First-principles data

YScAuGa (P-43m) | PET-OMAD-S (machine-learned potential) | cell volume per atom: 20 Å³ per atom
NbTa2Si6 (#21), +1.6% biaxial strain parallel to (100) | revTPSS | cell volume per atom: 15 Å³ per atom
cubic perovskite barium zirconate, [111] axis strained uniaxially by +1% | LDA | cell volume per atom: 14 Å³ per atom [experiment: unstrained BaZrO3 (Pm-3m): volume 14.73 Å³/atom (diffraction)]
Cu2CaSi2 (#139), under an applied pressure of 2 GPa | LDA | cell volume per atom: 15 Å³ per atom [experiment: Cu2CaSi2 (I4/mmm) at ambient pressure: volume 16.32 Å³/atom (diffraction)]
olivine magnesium orthosilicate, [100] axis strained uniaxially by +0.8% | rigid-ion Morse (force field) | cell volume per atom: 11 Å³ per atom [experiment: unstrained Mg2SiO4 (Pnma): volume 10.37 Å³/atom (295 K, diffraction)]
Ga2NP (#156) | PBE | cell volume per atom: 16 Å³ per atom
Al2Ga3InP6 (#156) | PBEsol | cell volume per atom: 21 Å³ per atom
As3Ga3N4Sb2 (#156), under an applied pressure of 2 GPa | r2SCAN+rVV10 | cell volume per atom: 16 Å³ per atom